Simulation summary

## FeGa(110) surface in Pm-3m, cubic, film 8.1 angstroms in thickness
LDA results
work function: 4.8 eV

## Sn2TiSiO8 in Pm, monoclinic
PBE results
highest zone-centre vibration of the computed cell: 808.5 cm⁻¹
hole mass (harmonic mean over directions): 1.669 m_e

## WGeSi in I4mm, neutral W vacancy, 27-atom cell
revPBE results
remark: doubtful: the average over energy may be far from the value at the Fermi level itself, and can even change the other way
density of states within about 0.4 eV of the Fermi level: 0.193 states/eV per atom

## fluorite-type CoSi2 in Fm-3m, As substituting for Si, 1 in 16
revTPSS results
remark: doubtful: it includes the strain energy of another functional's geometry
substitution energy: 0.8 eV

## ThPd in Pnma, orthorhombic
r²SCAN results
lattice constant a: 7.305 Å
lattice constant b: 4.577 Å
lattice constant c: 5.843 Å
density: 11.51 g/cm³
mean distance to the nearest neighbour: 2.990 Å
shortest distance between two atoms: 2.954 Å
expt.: a = 7.249, b = 4.571, c = 5.856 Å (diffraction, on the paper's own axes)

## W2MoSi6 in C222, orthorhombic
PBEsol results
lattice constant a: 4.572 Å
lattice constant b: 7.927 Å
lattice constant c: 6.588 Å
density: 8.793 g/cm³
mean distance to the nearest neighbour: 2.554 Å
shortest distance between two atoms: 2.547 Å

## niobium diphosphide (NbP2) in C2/m, monoclinic
MACE-MPA-0 (machine-learned potential) results
energy of formation: -0.7 eV per atom

## LiInAsCl in R3m, (11-20) surface, 6.3 Å film
HSE06@PBE results
computed smallest direct gap: 1.799 eV

## ordered LuAl0.5Ga0.5B4(010) surface in Amm2, orthorhombic, film 4.6 angstroms in thickness
PET-OMAD-S (machine-learned potential) results
surface energy: 2.4 J/m²

## FeCo2Pt in Pmmm, (110) surface, 4.2 Å film
PBEsol results
mean distance to the nearest neighbour: 2.431 Å
distance between the film's outermost nuclei: 2.172 Å
shortest distance between two atoms: 2.391 Å

## W3Mo2, (100) film, about 13 Å thick ({211} on the underlying cubic axes), with Ru for the outermost W
PBE results
work function: 4.6 eV

## BiSbSeTe2 in P2_1/m, monoclinic, ultrathin sheet, N = 2 layers
PBE results
ionization potential: 4.9 eV

## TaMo3N4(10-10) surface in P-3m1, trigonal, film 9.9 angstroms in thickness
PBEsol results
surface energy: 2.3 J/m²

## rutile GeO2 in P42/mnm, (001) surface, 4.3 Å film
PBEsol+D3(BJ) results
remark: doubtful: it includes the strain energy of another functional's geometry
surface energy: 2.7 J/m²

## Na3LiInVO6 in P1, triclinic
PET-OMAD-S+D3(BJ) (machine-learned potential) results
volume: 14 Å³ per atom

## wurtzite MgO in P63mc, (11-20) surface, 8.3 Å film
HSE06 results
computed smallest direct gap: 4.558 eV
expt.: bulk MgO (Fm-3m): band gap = 8.0 eV (probably optical gap)